We ran PBE0 on Sr$_3$Cr$_2$O$_8$ [R-3m] and found that its theoretical least direct gap is 3.15 eV.

When pyrite FeS2 [Pa-3] is calculated with r²SCAN+D4, the formation energy is -0.56 eV per atom. In experiments on it, the formation enthalpy is -177.9 kJ/mol, or -0.6146 eV/atom (298 K).

When PdIn [Pm-3m] is calculated with PBE, the formation energy is -0.49 eV per atom. Experimentally, it has a formation enthalpy of -122.8 kJ/mol (powder, 320 K, liquid-tin solution calorimetry).

When TlGaTe$_2$ [I4/mcm] is calculated with r²SCAN+rVV10, the lattice constant a is 8.465 Å and the lattice constant c is 6.837 Å. Experiment gives it a = 8.43, c = 6.858 Å (TlSe type, 298 K, X-ray powder diffraction).

We ran MS2 on LuAu$_2$ [I4/mmm] and found that its formation energy is -0.85 eV per atom.

We ran revPBE+D3 on KB$_3$O$_5$ [P2$_1$/c] and found that its lattice constant a is 9.375 Å, its lattice constant b is 6.696 Å, its lattice constant c is 21.202 Å and its cell angle β is 94.55 degrees.

We ran PBE on UAs2 [P4/nmm] and found that its spin moment of U is 1.48 μB. Experimentally, UAs2 (P4/nmm) has an ordered moment of 1.6 μB (for U, 4.2 K).

When rhombohedral AgTaO$_3$ [R3c] is calculated with revPBE, the lattice constant a is 5.621 Å and the lattice constant c is 14.008 Å. As measured, it has a = 5.528, c = 13.716 Å (diffraction).

We ran revPBE+D3 on C15 TaV2 [Fd-3m] and found that its lattice constant a is 7.004 Å. In the lab, TaV2 (Fd-3m) shows a = 7.16 Å (MgCu2 type, neutron diffraction).

We ran vdW-DF2 on half-Heusler NbFeSb and found that its volume is 19.0 Å³ per atom.

We ran PBE on zinc-blende GaSb [F-43m] and found that its lattice constant a is 6.215 Å. As measured, it has a = 6.12 Å (zincblende, 293 K).

We ran HSEsol on YFe$_3$ [R-3m] and found that its spin moment of Y is 0.62 μB and its spin moment of Fe is 3.08 μB. In the lab, YFe3 (R-3m) shows an ordered moment of 1.77 μB (polycrystal, for Fe, 2 K, mean over Fe sites).

We ran r2SCAN on Ag$_2$Mo$_2$O$_7$ [P-1] and found that its volume is 13.3 Å³ per atom. Measurements on it find a volume of 13.37 Å³/atom (diffraction).

We ran PBE on BaZnOS [Cmcm] and found that its volume is 19.9 Å³ per atom. In the lab, it shows a volume of 19.47 Å³/atom (240 K, diffraction).

We ran PBE+D3 on La$_2$ZrS$_5$ [Pnma] and found that its theoretical band gap is 1.08 eV.

When ThSi$_2$ [P6/mmm] is calculated with r²SCAN, corrected for spin-orbit coupling, the formation energy is -0.63 eV per atom. In experiments on it, the formation enthalpy is -174.1 kJ/mol (hexagonal, 298 K).

We ran revPBE on SrFe12O19 [P63/mmc] and found that its formation energy is -1.26 eV per atom.

We ran optB88-vdW on lillianite (Pb$_3$Bi$_2$S$_6$) and found that its volume is 26.5 Å³ per atom. Experiment gives Pb3Bi2S6 (Cmcm) a volume of 25.89 Å³/atom (diffraction).

We ran PBEsol on α-MnMoO$_4$ and found that its volume is 13.6 Å³ per atom. When it is measured, the volume is 14.23 Å³/atom (diffraction).

When B1 FeO (on the r2SCAN+U structure) is calculated with CAM-B3LYP, the theoretical least direct gap is 6.29 eV.

When ZrCl$_4$ [P2/c] is calculated with LDA, the volume is 25.2 Å³ per atom. When ZrCl4 (P2/c) is measured, the volume is 27.82 Å³/atom (diffraction).

When spinel CuV$_2$S$_4$ is calculated with RPBE, the net magnetic moment is 0.43 μB per atom.

When K$_2$WO$_4$ [C2/m] is calculated with PBEsol, the theoretical band gap is 4.56 eV.

When C15 GdPt$_2$ is calculated with AM05, the spin moment of Gd is 6.93 μB.